Relaxed structures from a DFT study of interstitial Ta in GaN (P63mc)

They can include metastable forms and reference structures, such as a clean host or a free molecule. Learned potentials proposed many of the starting structures, and made any amorphous part.

A periodic cell (Ga70N70Ta, charge +4, atomic moments summing to 0.8 μB), relaxed in r2SCAN with forces of up to 0.14 eV/Å left:
141
Lattice="9.5516 5.5146 -5.1844 3.1839 11.0292 5.1844 11.1435 -2.7573 5.1844" pbc="T T T"
N 7.948 4.614 -3.217
N 11.091 4.623 -3.231
N 9.54 7.358 -3.204
Ga 6.367 3.689 -2.582
Ga 9.509 3.678 -2.579
Ga 11.124 6.461 -2.573
Ga 12.558 3.753 -2.451
Ga 7.958 6.44 -2.55
N 1.581 0.95 -0.631
N 6.378 3.691 -0.636
N 9.56 3.67 -0.639
N 12.73 3.675 -0.582
N 15.935 3.683 -0.565
N 7.965 6.441 -0.566
N 11.152 6.423 -0.629
N 14.336 6.412 -0.642
N 9.566 9.197 -0.627
N 12.733 9.173 -0.641
N 14.254 11.904 -0.628
N 11.129 11.951 -0.641
Ga 9.563 1.834 0.001
Ga 12.719 1.827 0.041
Ga 3.163 1.874 0.003
Ga 6.408 1.877 0.01
Ga 4.78 4.58 -0.002
Ga 7.969 4.575 -0.01
Ga 11.119 4.601 0.039
Ga 12.742 7.341 0
Ga 15.93 7.328 0.017
Ga 6.374 7.355 0.027
Ga 9.58 7.368 -0.011
Ga 14.315 10.037 0.025
Ga 7.989 10.125 -0.01
Ga 11.155 10.115 -0.001
Ga 12.668 12.89 0.025
Ga 14.331 4.599 0.05
Ga 17.542 4.612 0.07
N 9.565 1.83 1.95
N 7.97 4.538 1.942
N 12.769 7.358 1.944
N 9.574 12.892 1.944
N 15.915 12.864 1.877
N 3.183 1.816 1.953
N 6.373 1.816 1.959
N 12.732 1.835 1.971
N 15.916 1.847 1.986
N 1.595 4.596 1.965
N 4.777 4.559 1.955
N 11.149 4.585 1.97
N 14.335 4.587 1.986
N 17.517 4.598 2.009
N 15.931 7.332 1.968
N 19.103 7.339 1.98
N 9.603 7.361 1.957
N 17.509 10.049 1.952
N 7.993 10.149 1.957
N 11.162 10.12 1.953
N 14.336 10.105 1.954
N 12.736 12.876 1.956
N 6.377 7.357 2.253
Ga 8.08 6.349 2.468
Ga 4.657 6.365 2.531
Ga 6.355 9.335 2.469
Ga 7.986 0.941 2.615
Ga 11.146 0.92 2.616
Ga 14.322 0.93 2.609
Ga 4.776 0.956 2.61
Ga 9.577 3.645 2.604
Ga 3.169 3.658 2.597
Ga 6.37 3.655 2.601
Ga 12.743 3.665 2.609
Ga 15.929 3.68 2.634
Ga 11.213 6.416 2.558
Ga 14.339 6.425 2.602
Ga 17.517 6.427 2.635
Ga 20.702 6.437 2.605
Ga 9.58 9.207 2.557
Ga 12.739 9.186 2.598
Ga 15.9 9.152 2.605
Ga 19.118 9.16 2.611
Ga 14.292 11.926 2.581
Ga 7.979 12.015 2.559
Ga 11.142 11.952 2.599
Ga 17.49 11.755 2.733
N 8.083 6.336 4.487
N 11.255 6.386 4.514
N 14.348 6.432 4.549
N 9.558 9.193 4.543
N 12.741 9.192 4.547
N 15.92 9.198 4.545
N 6.345 9.342 4.487
N 11.149 11.949 4.548
N 14.34 11.953 4.523
N 20.683 11.963 4.542
N 7.976 12.065 4.514
N 9.551 -1.831 4.563
N 7.968 0.912 4.563
N 11.148 0.919 4.563
N 14.327 0.935 4.555
N 9.575 3.647 4.554
N 6.37 3.663 4.552
N 12.751 3.665 4.555
N 15.936 3.684 4.614
N 17.522 6.431 4.619
Ta 6.406 7.372 4.601
N 3.176 9.196 4.553
N 19.1 9.201 4.555
N 17.509 11.941 4.603
Ga 9.734 7.3 5.034
Ga 8.006 10.291 5.034
Ga 11.131 -0.902 5.211
Ga 9.562 1.817 5.212
Ga 12.737 1.838 5.199
Ga 7.985 4.493 5.201
Ga 11.166 4.557 5.188
Ga 14.317 4.605 5.183
Ga 12.791 7.367 5.194
Ga 15.907 7.369 5.175
Ga 11.177 10.128 5.193
Ga 14.331 10.12 5.185
Ga 17.505 10.083 5.224
Ga 20.689 10.119 5.185
Ga 4.701 10.18 5.202
Ga 19.11 12.866 5.234
Ga 22.272 12.886 5.201
Ga 7.936 8.257 6.434
N 11.124 4.604 7.137
N 14.297 4.614 7.14
N 9.504 7.374 7.124
N 12.719 7.367 7.143
N 15.876 7.389 7.127
N 7.955 10.057 7.124
N 11.185 10.133 7.141
N 14.328 10.125 7.134
N 17.505 10.118 7.155
Ga 12.712 3.672 7.781
Ga 11.177 6.413 7.794
Ga 14.311 6.445 7.787
Ga 12.769 9.202 7.799
Ga 15.905 9.227 7.789
Ga 9.712 9.283 7.931

A periodic cell (Ga36N36Ta, net moment 1 μB), relaxed in HSE06 with forces of up to 0.18 eV/Å left:
73
Lattice="9.5516 0 0 4.7758 8.2719 0 0 0 10.3689" pbc="T T T"
Ga 6.335 1.863 0.02
Ga 9.518 1.853 0.047
Ga 4.757 4.596 0.02
Ga 7.91 4.595 0.017
Ga 6.339 7.361 0.045
Ga 3.159 1.853 0.054
N 11.087 4.402 1.661
Ta 11.148 6.478 1.697
N 9.32 7.444 1.662
N 12.911 7.474 1.656
N 6.331 1.834 1.966
N 3.167 1.856 1.994
N 9.507 1.85 1.988
N 4.731 4.606 1.968
N 7.923 4.601 1.969
N 6.332 7.351 1.987
Ga 1.564 0.933 2.586
Ga 4.755 0.864 2.593
Ga 7.914 0.887 2.592
Ga 3.1 3.726 2.588
Ga 6.326 3.678 2.589
Ga 9.544 3.703 2.575
Ga 4.71 6.451 2.588
Ga 7.949 6.453 2.575
Ga 11.239 6.561 3.876
N 1.571 0.939 4.536
N 6.343 3.691 4.535
N 9.56 3.716 4.548
N 7.968 6.467 4.548
N 4.741 0.917 4.566
N 7.957 0.921 4.57
N 3.135 3.701 4.56
N 4.747 6.474 4.565
Ga 6.343 1.848 5.164
Ga 3.155 1.858 5.162
Ga 9.546 1.869 5.158
Ga 4.745 4.614 5.163
Ga 7.94 4.614 5.157
Ga 6.361 7.381 5.157
Ga 11.128 4.489 5.396
Ga 9.41 7.448 5.41
Ga 12.892 7.473 5.466
N 11.142 6.464 5.643
N 3.142 1.844 7.109
N 9.535 1.845 7.103
N 6.335 1.858 7.111
N 4.752 4.6 7.109
N 7.915 4.598 7.101
N 6.34 7.38 7.101
N 11.109 4.487 7.337
N 9.413 7.42 7.344
N 12.822 7.43 7.377
Ga 11.112 6.443 7.672
Ga 1.563 0.933 7.783
Ga 4.73 1.004 7.789
Ga 7.942 1.022 7.792
Ga 3.208 3.641 7.787
Ga 9.46 3.643 7.78
Ga 6.335 3.685 7.773
Ga 4.832 6.409 7.791
Ga 7.856 6.412 7.781
N 1.562 0.931 9.749
N 4.745 1.011 9.703
N 7.929 1.021 9.702
N 3.225 3.647 9.702
N 9.439 3.644 9.693
N 6.333 3.684 9.728
N 4.826 6.397 9.7
N 7.849 6.394 9.692
N 11.113 6.444 9.747
Ga 11.105 4.458 10.121
Ga 9.387 7.43 10.119
Ga 12.837 7.438 10.094

A periodic cell (Ga36N36Ta, charge -1), relaxed in HSE06 with forces of up to 0.64 eV/Å left:
73
Lattice="9.5516 0 0 4.7758 8.2719 0 0 0 10.3689" pbc="T T T"
Ga 6.343 1.868 0.019
Ga 4.764 4.606 0.02
Ga 7.922 4.605 0.02
Ga 3.169 1.861 0.065
Ga 9.52 1.863 0.061
Ga 6.346 7.361 0.059
N 11.112 4.366 1.622
N 9.308 7.487 1.626
N 12.912 7.481 1.636
Ta 11.106 6.44 1.726
N 6.339 1.843 1.965
N 3.177 1.865 2.005
N 9.506 1.864 2
N 4.742 4.612 1.966
N 7.933 4.61 1.968
N 6.341 7.347 1.998
Ga 1.566 0.936 2.584
Ga 4.769 0.862 2.596
Ga 7.912 0.864 2.593
Ga 3.104 3.747 2.596
Ga 6.337 3.688 2.584
Ga 9.572 3.744 2.595
Ga 4.683 6.465 2.592
Ga 8 6.463 2.593
Ga 11.109 6.45 3.881
N 1.568 0.936 4.539
N 6.344 3.692 4.532
N 4.738 0.921 4.572
N 7.95 0.918 4.569
N 3.14 3.689 4.572
N 9.549 3.687 4.572
N 4.746 6.47 4.568
N 7.94 6.471 4.571
Ga 6.343 1.846 5.159
Ga 9.535 1.849 5.163
Ga 3.152 1.85 5.165
Ga 4.745 4.615 5.159
Ga 7.942 4.616 5.158
Ga 6.343 7.38 5.163
Ga 11.123 4.476 5.401
Ga 9.413 7.438 5.398
Ga 12.829 7.436 5.4
N 11.129 6.445 5.677
N 3.14 1.842 7.111
N 9.539 1.841 7.108
N 6.34 1.863 7.108
N 4.758 4.603 7.108
N 7.918 4.601 7.105
N 6.34 7.384 7.108
N 11.113 4.471 7.35
N 9.406 7.431 7.343
N 12.825 7.434 7.343
Ga 11.116 6.447 7.664
Ga 1.564 0.933 7.793
Ga 4.733 1.009 7.783
Ga 7.946 1.01 7.785
Ga 3.217 3.638 7.785
Ga 9.46 3.637 7.782
Ga 6.339 3.689 7.774
Ga 4.823 6.421 7.785
Ga 7.857 6.419 7.781
N 4.753 1.028 9.691
N 7.936 1.029 9.693
N 3.241 3.649 9.693
N 9.445 3.65 9.69
N 6.342 3.692 9.729
N 4.833 6.404 9.693
N 7.858 6.401 9.69
N 11.124 6.455 9.729
N 1.569 0.937 9.76
Ga 11.118 4.474 10.1
Ga 9.406 7.439 10.107
Ga 12.835 7.441 10.114

A periodic cell (Ga36N36Ta, net moment 1 μB), relaxed in DD-RSH-CAM with forces of up to 0.65 eV/Å left:
73
Lattice="9.5516 0 0 4.7758 8.2719 0 0 0 10.3689" pbc="T T T"
Ga 6.334 1.863 0.018
Ga 9.518 1.853 0.048
Ga 4.757 4.596 0.018
Ga 7.91 4.595 0.014
Ga 6.34 7.36 0.046
Ga 3.159 1.854 0.056
N 12.906 7.472 1.648
N 11.086 4.403 1.654
Ta 11.145 6.474 1.702
N 9.321 7.443 1.656
N 6.331 1.833 1.967
N 9.505 1.849 1.992
N 3.168 1.857 1.999
N 4.731 4.606 1.968
N 7.923 4.601 1.969
N 6.331 7.35 1.99
Ga 1.565 0.933 2.585
Ga 4.757 0.861 2.591
Ga 7.912 0.883 2.589
Ga 3.099 3.73 2.587
Ga 6.326 3.678 2.586
Ga 9.545 3.703 2.571
Ga 4.706 6.451 2.585
Ga 7.951 6.453 2.571
Ga 11.249 6.569 3.87
N 1.572 0.939 4.537
N 6.343 3.691 4.534
N 9.561 3.717 4.549
N 7.97 6.467 4.55
N 4.741 0.915 4.57
N 7.956 0.917 4.574
N 3.134 3.702 4.564
N 4.744 6.474 4.569
Ga 6.342 1.847 5.165
Ga 3.154 1.858 5.162
Ga 9.546 1.869 5.156
Ga 4.745 4.613 5.163
Ga 7.94 4.614 5.155
Ga 6.361 7.38 5.155
Ga 11.127 4.488 5.401
Ga 9.407 7.448 5.418
Ga 12.899 7.477 5.481
N 11.143 6.468 5.634
N 3.142 1.844 7.11
N 9.535 1.845 7.102
N 6.335 1.856 7.113
N 4.752 4.6 7.111
N 7.915 4.598 7.101
N 6.34 7.379 7.101
N 11.109 4.489 7.339
N 9.413 7.42 7.348
N 12.821 7.429 7.386
Ga 11.112 6.444 7.665
Ga 1.563 0.932 7.782
Ga 4.729 1.005 7.791
Ga 7.943 1.024 7.796
Ga 3.208 3.64 7.788
Ga 9.46 3.642 7.78
Ga 6.335 3.685 7.77
Ga 4.835 6.408 7.795
Ga 7.855 6.412 7.782
N 4.744 1.012 9.704
N 7.93 1.022 9.703
N 3.225 3.646 9.701
N 9.439 3.643 9.691
N 6.334 3.684 9.727
N 4.828 6.398 9.702
N 7.848 6.394 9.691
N 11.112 6.445 9.748
N 1.563 0.931 9.751
Ga 11.105 4.458 10.116
Ga 9.386 7.43 10.114
Ga 12.837 7.438 10.089

A periodic cell (Ga36N36Ta, charge -1), relaxed in DD-RSH-CAM with forces of up to 0.27 eV/Å left:
73
Lattice="9.5516 0 0 4.7758 8.2719 0 0 0 10.3689" pbc="T T T"
Ga 6.343 1.868 0.017
Ga 4.764 4.606 0.018
Ga 7.922 4.605 0.019
Ga 3.17 1.863 0.064
Ga 9.519 1.864 0.06
Ga 6.346 7.36 0.058
N 11.113 4.364 1.614
N 9.308 7.488 1.621
N 12.912 7.481 1.631
Ta 11.105 6.437 1.739
N 6.338 1.844 1.964
N 3.176 1.865 2.005
N 9.506 1.863 2
N 4.742 4.612 1.966
N 7.933 4.611 1.968
N 6.341 7.348 1.997
Ga 1.566 0.936 2.585
Ga 4.768 0.863 2.594
Ga 7.912 0.865 2.59
Ga 3.103 3.747 2.595
Ga 6.338 3.688 2.584
Ga 9.572 3.745 2.592
Ga 4.684 6.465 2.589
Ga 7.999 6.464 2.591
Ga 11.108 6.447 3.886
N 1.568 0.936 4.54
N 6.344 3.692 4.534
N 4.738 0.919 4.572
N 7.95 0.916 4.569
N 3.138 3.69 4.572
N 9.551 3.688 4.572
N 4.744 6.471 4.568
N 7.943 6.473 4.571
Ga 3.152 1.85 5.163
Ga 6.343 1.845 5.158
Ga 9.535 1.849 5.162
Ga 4.744 4.616 5.158
Ga 7.942 4.616 5.157
Ga 6.344 7.38 5.162
Ga 11.123 4.474 5.412
Ga 9.412 7.439 5.407
Ga 12.829 7.436 5.408
N 11.129 6.443 5.681
N 3.141 1.842 7.11
N 9.538 1.841 7.107
N 6.34 1.864 7.107
N 4.758 4.603 7.107
N 7.917 4.601 7.104
N 6.34 7.384 7.108
N 11.114 4.473 7.359
N 9.407 7.431 7.352
N 12.824 7.433 7.351
Ga 11.117 6.447 7.666
Ga 1.564 0.934 7.794
Ga 4.733 1.01 7.782
Ga 7.946 1.01 7.783
Ga 3.218 3.637 7.784
Ga 9.459 3.637 7.781
Ga 6.338 3.689 7.775
Ga 4.823 6.421 7.783
Ga 7.856 6.419 7.781
N 4.754 1.029 9.691
N 7.935 1.031 9.692
N 3.243 3.649 9.692
N 9.443 3.65 9.689
N 6.343 3.692 9.729
N 4.834 6.403 9.692
N 7.857 6.4 9.689
N 11.124 6.456 9.733
N 1.569 0.938 9.762
Ga 11.118 4.471 10.091
Ga 9.404 7.44 10.101
Ga 12.837 7.442 10.108
